Crystal, Space group, observed, Method, Remark, ΔH_f [eV atom⁻¹]
VCl2, Fm-3m, VCl2 (P-3m1): formation enthalpy -452 kJ/mol (298 K), r²SCAN, -, -1.12
Ag3Cu3Sn2, P-6m2, -, r²SCAN, -, 0.11
Hf1 O4 Ti1, I4_1/amd, "Hf1 O4 Ti1 (orthorhombic alpha-PbO2 type, disordered, Pbcn): formation enthalpy -2034 kJ/mol (powder, 298 K, oxide-melt solution calorimetry with tabulated oxide enthalpies)", r²SCAN, -, -3.51
C2 Hf1 Si1, P-4m2, -, r²SCAN, doubtful, -0.14